Calculated properties

## Ag2BeSnTe4 (I-42m)
r²SCAN+rVV10 results
elongation of the Wulff shape: 1.06
flatness of the equilibrium crystal shape: 1
Wulff-averaged surface energy: 0.42 J/m²
ΔE_f (5 nm particle): -0.080 eV atom⁻¹
ECS sphericity: 0.97

## Rh2ZnGa (P4/mmm)
r2SCAN results
net spin moment: 0.0 μ_B/atom

## Li2Mn(CO3)2 (Fdd2)
HSE06 results
site magnetic moment (max.): 4.24 Bohr magnetons
volume magnetization μ_0M: 0.00 T
energetic preference for ferromagnetism over the lowest-lying alternative ordering: -2 meV per magnetic atom

## Bi2Sn2Se5 (P-3m1)
r²SCAN+rVV10 results
cell volume per atom: 28 Å³ per atom

## Heusler LiRhGa2
r²SCAN+rVV10 results
theoretical bandgap: 0.0 eV
observed: band gap = 0 eV (a metal, no gap)

## Ba2CuScO4 (P4/mmm)
r²SCAN+rVV10 results
theoretical bandgap: 2.3 eV

## Sc5TaC4 (C2/m)
r²SCAN+rVV10 results
cell volume per atom: 15 Å³ per atom

## Zr2TcIn (Fm-3m)
r2SCAN results
cell volume per atom: 20 Å³ per atom

## (103) La2BiO2 surface (I4/mmm)
r2SCAN results
remark: on (103), next to Bi and La
H2 dissociation barrier starting from the gas-phase molecule at the r2SCAN level: 0.988 eV
r2SCAN saddle-point energy for H2 dissociation: 0.99 eV

## HfZr3C4 (Pm-3m), dilute Ge solute
r2SCAN results
dissolution energy of germanium: 1.57 eV
enthalpy of dissolution per Ge atom at saturation: 2.67 eV
misfit volume of Ge: 13.5 Å³

## BaSeF6 (R-3m)
r2SCAN results
formation energy from the elements: -2.7 eV atom⁻¹

## MgMnAlO4 (Imma)
HSE06 results
theoretical bandgap: 2.6 eV

## (0001) MgNb2Ru3 surface (P-3m1), slab: large
r2SCAN results
energy of oxygen adsorption with the regularized-restored SCAN (r²SCAN) functional: -1.525 eV

## TiW3 (Fm-3m), compare: mixture
RPBE results
volume V from the Hammer–Hansen–Nørskov functional (RPBE): 16.23 Å³ per atom
formation energy computed using the RPBE functional: -0.049 eV atom⁻¹

## CaPdIn5 (P4/mmm), neutral V_{In}, In-rich
PBEsol results
formation enthalpy: 0.9 eV

## BaSe2O5 (P21/c)
PBEsol ΔSCF, scaled to measurement results
estimated lowest 4f→5d absorption energy of Ce³⁺: 4.12 eV

## RbAgO (I4/mmm), neutral V_{O}, O-rich
r2SCAN results
formation enthalpy: 2.9 eV

## InSbSe (P21/m), scheme: MBD-FI, parts: layers
HSE06+TS (on r²SCAN+rVV10's structures) results
HSE06+TS exfoliation energy: 24.7 meV/Å^2

## Ba4Ga4SnSe12 (P-421c)
r²SCAN+rVV10 results
cell volume per atom: 29 Å³ per atom
observed: volume = 28.69 Å³/atom (153 K, diffraction)

## Ir7MoN16 (P1), (11-1) surface
r2SCAN results
specific surface energy: 1.5 J/m²

## LiHoW2O8 (C2/c)
r2SCAN results
formation energy from the elements: -2.8 eV atom⁻¹

## Zr4O5N2 (I4cm)
r2SCAN results
energy of the self-trapped electron level below the conduction band edge: 0.84 eV
stabilization energy due to electron self-trapping: 0.06 eV
energy gain from electron self-localization on a metal or metalloid atom: 0.06 eV

## CSe2 (Cmce), no spin
r²SCAN+rVV10 results
formation energy from the elements: 0.7 eV atom⁻¹

## HfGa2-type TiAl2
r2SCAN results
modulus of elasticity in shear: 90 GPa
elastic modulus: 215 GPa

## Ni3RhGe4 (Pm)
r2SCAN results
mass density: 8.57 g/cm³
decomposition energy ΔE_d (compound minus competing phases): -1 meV per atom
atomisation energy per atom: 4.70 eV atom⁻¹
DOS at E_F: 0.27 per eV per atom

## Mo3FeB3 (Cmcm)
r2SCAN results
net spin moment: 0.2 μ_B/atom

## (111) RbAg3Te2 surface (C2/m)
r²SCAN+rVV10 results
specific surface energy: 0.4 J/m²

## orthorhombic BaSi2O5
an estimate of Ce³⁺'s light (PBEsol ΔSCF and a learned potential's force constants, scaled to measurement) results
est. Ce(III) 5d-to-4f transition energy in emission: 3.87 eV

## ZrPd6Bi (Fm-3m)
r2SCAN results
B_0: 163 GPa

## FeTa2S6 (P-31m)
r²SCAN+rVV10 results
formation energy from the elements: -0.9 eV atom⁻¹

## Bi2Te2O7 (C2/m)
HSE06 with spin-orbit coupling where it matters, over all directions results
CBM effective mass: 1.21 m_0

## (010) Cu8As surface (Cmcm)
RPBE results
ΔE_O (RPBE): 0.92 eV